First-principles data

According to r²SCAN+rVV10, the (111) surface of Y3AlO (space group Pm-3m) has a specific surface energy of 1.34 J/m2. According to r2SCAN, Ba8Mn8O21 (space group #6) has a max. atomic moment of 3.02 Bohr magnetons, a saturation magnetization of 0.00 T and an energy gain of the FM state over the most stable alternative spin configuration of -120 meV per magnetic atom. At the r2SCAN level, ZrTiPd (space group Amm2) shows a formation enthalpy of -0.42 eV atom⁻¹. According to r2SCAN, NbGaGe (space group #63) has a calculated density of 8.00 g/cc, a ΔE vs. competing phases of 13 meV atom⁻¹, an energy of cohesion of 4.74 eV atom⁻¹ and a density of states at the Fermi level of 0.24 per eV per atom. According to a search for hops corrected in HSE06 (with a learned potential, which alone relaxed some or all structures), SrGeTeO6 (space group #149) (ion: Cu, by: interstitial, directions: 1) (remark: here with no correction for the supercell's size) has a lowest barrier to long-range interstitial Cu migration with the HSE06 hybrid functional of 0.448 eV. According to r2SCAN, a (20-3)-oriented surface of ordered BeSnSb0.125As1.5P0.375 (space group #5) has a specific surface energy of 0.87 J/m2. At the RPBE level, CaNb3O6 (space group #71) (compare: elements) shows a RPBE band gap of 0.00 eV. According to r2SCAN, the (11-2) surface of Ca4Ti4O11 (space group P1) has a specific surface energy of 1.17 J/m2. At the r2SCAN level, Pd4GaGe3 (space group Pm) shows a calculated E_gap of 0.00 eV. According to r2SCAN, a (100)-oriented surface of ScZr3N4 (space group #221) has a specific surface energy of 1.54 J/m2. At the r2SCAN level, a (10-10)-oriented surface of La2In (space group #187) shows a specific surface energy of 0.91 J/m2. According to r²SCAN+U, Na3TlFe2O6 (space group #12) has a max. atomic moment of 4.04 Bohr magnetons, a saturation magnetization of 0.00 T and an energy gain of the FM state over the most stable alternative spin configuration of -1 meV per magnetic atom. According to r2SCAN, a neutral Al vacancy in MgPt2Al (space group Fm-3m) (Al-rich) has an E_form of 2.60 eV. At the HSE06 level, ScAsTe (space group Pnma) shows a calculated direct band gap of 0.66 eV and a calculated band gap including spin-orbit coupling of 0.51 eV. At the r2SCAN level, Ca6Pd5 (space group C2/m) shows a formation enthalpy of -0.62 eV atom⁻¹. At the HSE06 level, beryllia (space group #216) shows a calculated direct band gap of 9.52 eV. Experimentally, BeO (wurtzite, P63mc) has a band gap of 10.6 eV. According to r2SCAN, Rh2TaGa (space group #225) has a calculated density of 12.73 g/cc, a ΔE vs. competing phases of 125 meV atom⁻¹, an energy of cohesion of 5.98 eV atom⁻¹ and a density of states at the Fermi level of 0.92 per eV per atom. At the r2SCAN level, Lu4InN3 (space group #194) shows a volume per atom of 16.2 Å³/atom. At the G0W0@r²SCAN level, BeZnSi2As4 (space group #82) (start: r²SCAN) shows a minimum direct gap from r²SCAN-based G₀W₀ of 2.00 eV and a G₀W₀/r²SCAN gap difference E_g(direct) − E_g(fundamental) of 0.00 eV. According to HSE06, ordered Na0.5Li0.5AsS2 (space group #1) has a calculated E_gap of 2.09 eV. At the r2SCAN level, a (321)-oriented surface of Ta3W13 (space group #221) shows a specific surface energy of 3.78 J/m2. At the PBEsol level, Fe_i in ZrNi2Si2 (space group #139) shows a binding energy (BE) of one additional Fe atom of -2.35 eV, a V(host + one Fe atom) − V(host) of 14.5 Å³ and a net spin moment change of the simulation cell after inserting one iron atom of 0.00 Bohr magnetons. At the r²SCAN+rVV10 level, PtAu2Sn4 (space group R-3m) shows a magnetic moment per atom of 0.00 μB/atom. At the the RPA on formation and cohesion (on r²SCAN's orbitals) level, hafnium orthosilicate (space group #141) shows an E_f (RPA) of -3.45 eV atom⁻¹ and an atomisation energy per atom within the random phase approximation (RPA) of 6.89 eV atom⁻¹. As measured, it has a formation enthalpy of -2050 kJ/mol (powder, 298 K, drop solution calorimetry). According to optB86b-vdW, YAl15As16S48 (space group #8) has a formation enthalpy of -0.65 eV atom⁻¹. At the r2SCAN level, nickel digermanide (space group #64) shows a shear elastic modulus of 52 GPa and a modulus of elasticity of 136 GPa. According to G0W0 with the Bethe-Salpeter equation (from r²SCAN), indium niobate (space group #13) (remark: estimated for the indirect exciton, with the direct one at 4.55 eV) has a calculated optical energy gap from BSE on top of G0W0 of 4.43 eV. According to r2SCAN, cubic sodium molybdate has a volume per atom of 13.3 Å³/atom. Experimentally, Na2MoO4 (Fd-3m) has a volume of 13.50 Å³/atom (298 K, diffraction). At the B3LYP level, ordered Mg0.0625Zn0.9375BeSe2 (space group #82) shows a formation enthalpy of -0.97 eV atom⁻¹. At the the study of doping limits (r²SCAN, against HSE06's band edges) level, cubic aluminum antimonide shows an n-type Fermi-level limit below E_C of -0.05 eV. According to r2SCAN, a (001)-oriented surface of barium phosphide (space group #122) has a specific surface energy of 0.49 J/m2. According to a learned potential, on slabs that it relaxed and DFT didn't, Zr3O2 (space group #167) has an average surface energy of the equilibrium crystal shape from slabs relaxed with a machine-learned potential rather than DFT of 1.922 J/m2, a percentage area of the dominant form in the equilibrium habit, from slabs optimised with a machine-learned interatomic potential and not DFT of 53 %, a flatness of the equilibrium crystal shape from slabs relaxed with a machine-learning potential rather than DFT of 1, an equilibrium crystal shape (ECS) elongation from MLFF-relaxed slabs without DFT relaxation of 1.08 and a Wulff shape sphericity (MLIP-relaxed slabs, no DFT relaxation) of 0.96.